Task: estimate the r²SCAN result for Ge3N4 (space group P31c) (+2.4% uniaxial strain along [11-20]).
Answer: lowest optical phonon at the zone centre (negative if imaginary) 118.0 cm⁻¹, mean electronic relative permittivity 4.834 and long-wavelength refractive index (mean over directions) 2.199
Experimentally, unstrained Ge3N4 (Fd-3m) has a refractive index of 2.4 (Brillouin scattering combined with laser ultrasonics).

Q: What does PET-OMat-S (machine-learned potential) give for Li2BaI4 (space group C2/m)?
A: The volume is 43.9 Å³ per atom.

Q: What does PET-MAD-S 1.6 (machine-learned potential) give for hexagonal Au$_5$Cd (space group P$\bar{6}$2m, #189)?
A: The bulk modulus is 110 GPa.

Q: What does r²SCAN give for rhombohedral TlHF$_2$ (space group R$\bar{3}$m, #166) (under uniaxial strain of +0.5% in the [0001] direction) (remark: without LO-TO splitting)?
A: The highest zone-center phonon frequency is 1206 cm⁻¹.